Within DFT-PBEsol, the (11-20) facet of trigonal HfMoCN (P3m1) (thickness t = 5.9 Å) is found to have a mean nearest-neighbour (NN) spacing of 2.066 angstrom, a distance between the top and bottom atomic planes of the slab of 4.593 angstrom and a shortest nearest-neighbor distance of 1.978 angstrom. Within PBE+D3(BJ), the (0001) surface of corundum-type In2O3 (R-3c) (4.9 Å film) (remark: doubtful: it includes the strain energy of another functional's geometry) is found to have a surface energy σ of 1.4 J m⁻². Within PET-OMat-S (machine-learned potential), Mo4S3Te5 (Pm) (remark: doubtful: it includes the strain energy of another functional's geometry) is found to have a formation enthalpy of -0.5 eV/atom. A P-for-Se substitution in NaCl-type yttrium monoselenide (P doping level: 25%) was studied in DFT-PBE (remark: doubtful), where its N(E) within ~0.4 eV of EF equals 0.430 states/eV per atom. Within DFT-PBE, CoCuGaAs (Pmn21) is found to have a mean atomic volume of 14 Å3/atom. An In-for-Si substitution in zinc orthosilicate-II (site fraction 1/4) was studied in DFT-PBEsol, where its total spin moment per cell equals 1 Bohr magnetons and its largest atomic spin magnetic moment equals 0.121 Bohr magnetons. rhombohedral Sn4S5Te3 (R3m) was studied in PET-OMat-S (machine-learned potential), where its mean atomic volume equals 28 Å3/atom. Within PET-MAD-S 1.6 (machine-learned potential), orthorhombic PtPdGeSi (Pmn2_1) is found to have a formation enthalpy of -0.5 eV/atom. orthorhombic HfNbTi2O8 (Cmm2) was studied in DFT-PBEsol, where its unit cell dimension a equals 6.623 angstrom, its lattice constant b equals 6.696 angstrom and its lattice constant c equals 6.083 angstrom. Within PET-OMAD-S (machine-learned potential), the (11-20) facet of hexagonal Nb2CN (P-6m2) (thickness t = 4.5 Å) is found to have a surface energy σ of 2.8 J m⁻². Within DFT-PBEsol, the (10-10) facet of rhombohedral Li4SrP2 (R-3m) (thickness t = 3.7 Å) (remark: doubtful) is found to have a work function of 2.4 eV. Within r²SCAN+rVV10, a neutral Nb monovacancy (site 2 of 2) in orthorhombic Nb2MoReS8 (Pmm2) (24-atom supercell) is found to have a N(E) within ~0.4 eV of EF of 0.537 states/eV per atom. Within MACE-MPA-0 (machine-learned potential), rhombohedral Sn4S5Se3 (R3m) is found to have a mean atomic volume of 25 Å3/atom. In the lab, undoped Sb2Te3 (rhombohedral, R-3m) shows a band gap of 0.3 eV. Within DFT-HSE06, a neutral Sb monovacancy in rhombohedral diantimony tritelluride (Sb2Te3) (R-3m) (35-atom supercell) is found to have a calculated widest band gap in the vicinity of the Fermi level of 0.277 eV, a total spin moment per cell of 1 Bohr magnetons and a largest atomic spin magnetic moment of 0.070 Bohr magnetons. Within DFT-r2SCAN, the (100) facet of orthorhombic CdHgS2 (Pca2_1) (thickness t = 3.6 Å) is found to have a surface energy σ of 0.3 J m⁻². Within SCAN, a sheet of Ga2TeSe (R3m) (2 layers) (remark: doubtful) is found to have an electron affinity of 3.8 eV. Within PBE+D3(BJ), a sheet of 3R-WS2 (R3m) (3 layers) is found to have a hole effective mass mh* harmonically averaged over directions of 0.686 m_0. The (010) surface of TiSi (Cmmm) (12.3 Å film) was studied in DFT (LDA), where its work function equals 3.8 eV. Within SCAN, the (11-20) facet of trigonal Ga2AlP2As (P3m1) (thickness t = 4.0 Å) is found to have an electron affinity of 3.7 eV. Within PBE0@PBE, rhombohedral Cd2SnGeO6 (R3) is found to have a calculated widest band gap in the vicinity of the Fermi level of 3.302 eV and a calculated energy separation between the highest filled and lowest empty states of 3.302 eV. When SiO2 (amorphous) is measured, the ionisation energy is 9.4 eV. The (100) facet of stishovite (silicon(IV) oxide) (thickness t = 10.6 Å) was studied in DFT (LDA), where its ionization potential equals 9.1 eV. In experiments on NaAlI4 (Pnma), a = 15.051, b = 8.13, c = 8.098 Å (diffraction, on the paper's own axes). orthorhombic sodium aluminum iodide (NaAlI4) (Pnma) was studied in DFT-r2SCAN, where its unit cell dimension a equals 14.92 angstrom, its lattice constant b equals 8.219 angstrom and its lattice constant c equals 8.237 angstrom. A sheet of Ta4Se5S3 was studied in PET-OMat-S (machine-learned potential) (remark: doubtful: the cell and its end members may not have kept one structure), where its mixing energy relative to isostructural TaS2 and TaSe2 sheets equals -5.035 meV per atom. Within DFT-r2SCAN, the (100) facet of monoclinic RuCoGeSi (P2_1) (thickness t = 13.9 Å) is found to have a net spin moment of 0.2 μB/atom.